Formula & Symmetry & System & Method & Cell volume per atom [Å³ per atom] & experiment \\
\hline
ScAgSe2 & P-3m1 & (0001) biaxial strain, ε = +1.5% & AM05 & 21.3 & - \\
GaAlBAs3 & P3m1 & - & WC & 19.8 & - \\
HfNbC & R3m & - & GGA-PBEsol & 14.8 & - \\
Mo & - & - & GGA-PBEsol & 15.3 & volume = 15.57 Å³/atom (diffraction) \\
AlNbC2 & P3m1 & - & GGA-PBEsol & 12.2 & - \\
ZnO & - & - & GGA-PBEsol & 11.8 & volume = 11.90 Å³/atom (293 K, diffraction) \\
B2 YIr & Pm-3m & - & DFT-LDA & 18.9 & volume = 19.65 Å³/atom (diffraction) \\
Pt & - & (001) biaxial strain, ε = -3% & r²SCAN & 15.0 & unstrained Pt (Fm-3m): volume = 15.09 Å³/atom (diffraction) \\
hexagonal close-packed Ti & - & (0001) biaxial strain, ε = -2.4% & SevenNet-l3i5 (machine-learned potential) & 17.2 & unstrained Ti (P63/mmc): volume = 17.66 Å³/atom (diffraction) \\
TiN & - & -2.4% uniaxial strain parallel to [110] & r²SCAN & 9.4 & unstrained TiN (Fm-3m): volume = 9.51 Å³/atom (diffraction) \\
CrB-type CaSi & Cmcm & -0.8% biaxial strain in the (001) plane & optB86b-vdW & 23.0 & unstrained CaSi (Cmcm): volume = 24.22 Å³/atom (diffraction) \\
InPd & P-6m2 & - & GGA-PBEsol & 17.9 & - \\